According to PET-OMAD-S (machine-learned potential), SiC in I4̄m2, No. 119 has a V/N of 11 Å^3/atom. As measured, SiC (R3m) has a volume of 10.35 Å³/atom (diffraction).

At the PET-OMat-S (machine-learned potential) level, BeZnSeTe in P3m1, No. 156 shows a V/N of 23 Å^3/atom.

At the PBEsol level, hexagonal close-packed Ni (-0.8% uniaxial strain along [1-100]) shows a V/N of 10 Å^3/atom. Experimentally, unstrained Ni (Fm-3m) has a volume of 10.94 Å³/atom (diffraction).

At the LDA level, Mo2Co in Fm-3m (at 3 GPa) shows a V/N of 15 Å^3/atom.

At the PBE level, GeSn3O8 in Pmmm shows a V/N of 12 Å^3/atom.

At the PBEsol level, Si₄CGe₃ in Amm2, No. 38 (-0.5% uniaxial strain along [010]) shows a V/N of 18 Å^3/atom.

According to PBEsol, rock salt VN has a V/N of 9 Å^3/atom. In experiments on VN (Fm-3m), the volume is 8.82 Å³/atom (293 K, diffraction).

At the PBE level, InAl₃PAs₃ in R3m, No. 160 shows a V/N of 24 Å^3/atom.

At the PBE level, TiTaRu2 in P4/mmm (at 4 GPa) shows a V/N of 15 Å^3/atom.

At the rigid-ion Morse (force field) level, MnO in I-4m2 (remark: doubtful) shows a V/N of 14 Å^3/atom. In experiments on MnO (Fm-3m), the volume is 10.98 Å³/atom (diffraction).

At the LDA level, AsF₅ in I4/m, No. 87 (remark: doubtful: it relaxed to a cell whose proportions differ from the given one's by over 8%) shows a V/N of 11 Å^3/atom. In the lab, AsF5 (P63/mmc) shows a volume of 15.42 Å³/atom (diffraction).

At the PBE level, Rb₂PdTe₂ in Immm, No. 71 shows a V/N of 37 Å^3/atom.

According to PBE, Co3NiSi8 in Cmmm (-1% uniaxial strain along [100]) has a V/N of 13 Å^3/atom.

According to GFN1-xTB (tight binding), Ti₅CN₄ in R3̄m, No. 166 (-2% biaxial strain in the (0001) plane) has a V/N of 9 Å^3/atom.

At the SevenNet-l3i5 (machine-learned potential) level, YNbO₄ in P4̄m2, No. 115 (at 3 GPa) shows a V/N of 12 Å^3/atom. Experiment gives YNbO4 (C2/c) at ambient pressure a volume of 12.22 Å³/atom (diffraction).

According to PET-MAD-S 1.6 (machine-learned potential), AuHgSn₈ in C222, No. 21 has a V/N of 26 Å^3/atom.

According to PBE+D3, hieratite (K₂SiF₆) (-0.8% uniaxial strain along [001]) has a V/N of 15 Å^3/atom. As measured, unstrained K2SiF6 (Fm-3m) has a volume of 14.99 Å³/atom (diffraction).

At the PBE level, Li₂PdIn in F4̄3m, No. 216 (-2% uniaxial strain along [111]) shows a V/N of 16 Å^3/atom.

At the revPBE+D3(BJ) level, In₃GaP₄ in Amm2, No. 38 (Amm2 order) shows a V/N of 24 Å^3/atom.

At the PBE+D3 level, monoclinic Ga2S3 in Cc shows a V/N of 22 Å^3/atom. As measured, Ga2S3 (Cc) has a volume of 21.34 Å³/atom (294 K, diffraction).

According to PET-OMat-S (machine-learned potential), scheelite-type ThGeO₄ (+1.5% biaxial strain in the (001) plane) has a V/N of 13 Å^3/atom. In experiments on unstrained ThGeO4 (I41/amd), the volume is 14.24 Å³/atom (diffraction).

According to PET-OMAD-S (machine-learned potential), SnPtS₂Te₂ in P2/m, No. 10 (+1.5% biaxial strain in the (001) plane) has a V/N of 24 Å^3/atom.

According to r²SCAN+D3(BJ), 2H-WSe₂ (at 2 GPa) has a V/N of 20 Å^3/atom. In experiments on WSe2 (P63/mmc) at ambient pressure, the volume is 20.15 Å³/atom (diffraction).

According to vdW-DF-cx, Se in P3₁21, No. 152 has a V/N of 24 Å^3/atom. Measurements on it find a volume of 26.10 Å³/atom (diffraction).

At the WC level, MgZnTe₂ in P3m1, No. 156 shows a V/N of 31 Å^3/atom.

According to MACE-MPA-0 (machine-learned potential), BaSrZr2O6 in Cmcm (+0.8% biaxial strain in the (001) plane) has a V/N of 15 Å^3/atom.

At the r2SCAN level, BaSr₂Ge₃O₉ in P4/mmm, No. 123 (+4.5% biaxial strain in the (110) plane) shows a V/N of 12 Å^3/atom.

According to PET-OMat-S (machine-learned potential), cubic In₂Ge₂O₇ (+1% biaxial strain in the (001) plane) has a V/N of 11 Å^3/atom. Measurements on unstrained In2Ge2O7 (C2/m) find a volume of 12.54 Å³/atom (diffraction).

According to PET-MAD-S 1.6 (machine-learned potential), In₄NPSb₂ in R3m, No. 160 (at 1 GPa) has a V/N of 27 Å^3/atom.

At the PBEsol level, SnCd5O6 in P31m shows a V/N of 16 Å^3/atom.

At the PET-OMat-S (machine-learned potential) level, In₄AlN₃P₂ in R3m, No. 160 shows a V/N of 19 Å^3/atom.

According to LDA, Al₂B₃N₂P₃ in Cm, No. 8 (+3% uniaxial strain along [010]) has a V/N of 12 Å^3/atom.